TPSS predicts that orthorhombic LaTiTaO6 [Pna2_1] has a calculated band gap of 3.23 eV. GGA-PBEsol predicts that cubic Li2RbBiI6 [Fm-3m] has a formation energy of -0.79 eV per atom. GGA-PBE gives hexagonal SiSbAsO7 [P6_3] a lattice constant a of 5.023 Å, a lattice constant c of 13.17 Å, a density of 3.888 g/cm³, a mean distance to the nearest neighbour of 1.764 Å, a shortest distance from Si to its first shell of neighbours of 1.782 Å and a longest distance from Si to its first shell of neighbours of 1.821 Å. HSE06@PBE predicts that cubic BaF2 [Fm-3m] (-3% biaxial strain in the (110) plane, other dimensions held) has a calculated band gap of 8.87 eV. In the lab, unstrained BaF2 (Fm-3m) shows a band gap of 10.6 eV (probably a direct gap, at 298 K, by two-photon absorption). GGA-PBE predicts that rhombohedral SbFeNi2O6 [R3] has a lattice constant a of 5.109 Å, a lattice constant c of 13.83 Å, a density of 6.229 g/cm³, a mean distance to the nearest neighbour of 1.971 Å, a shortest distance from O to its first shell of neighbours of 1.938 Å and a longest distance from O to its first shell of neighbours of 2.193 Å. HSE06@PBE gives monoclinic In3YAl2N6 [Cm] a calculated band gap of 1.81 eV. r²SCAN predicts that cubic InZnAs [F-43m] has a density of states within about 0.2 eV of the Fermi level of 0.305 states/eV per atom and a mean Fermi velocity of 8.630 10⁵ m/s. GGA-PBE gives orthorhombic MnCoNi2 [Pmmm] (+1.5% biaxial strain in the (010) plane) a density of states within about 0.4 eV of the Fermi level of 1.204 states/eV per atom and a largest spin moment on one atom of 2.896 μB. GGA-PBEsol predicts that trigonal potassium fluorogermanate [P-3m1] (+0.75% uniaxial strain along [0001]) has a mean electron effective mass of 0.67 electron masses. LDA predicts that cubic K2LiSbI6 [Fm-3m] has a calculated smallest direct gap of 1.939 eV. rev-vdW-DF2 gives rhombohedral NaGaTe2 [R3m] a volume of 32.2 Å³ per atom. revPBE predicts that hexagonal PdFe5 [P-6m2] has a density of states within about 0.2 eV of the Fermi level of 1.211 states/eV per atom, a spin polarisation near the Fermi level of -61.42 % and a largest spin moment on one atom of 2.694 μB. GGA-PBEsol predicts that brannerite-type thorium titanate (+2% uniaxial strain along [001]) has a lowest optical phonon at the zone centre (negative if imaginary) of 113.2 cm⁻¹. MACE-MPA-0 (machine-learned potential) gives orthorhombic Ta2NbC3 [Immm] (-1.2% uniaxial strain along [100]) an energy relative to the unstrained cell of 2.537 meV/atom and a uniaxial stress, positive in tension of -6.035 GPa. GW (G0W0@PBE) predicts that monoclinic ordered Ge0.25Si0.75O2 [C2/m] (+2% uniaxial strain along [001]) has a calculated band gap of 6.86 eV. vdW-DF-cx predicts that a sheet of Pb2SSe (+1% uniaxial strain along a shortest lattice vector) has a calculated smallest direct gap of 1.302 eV.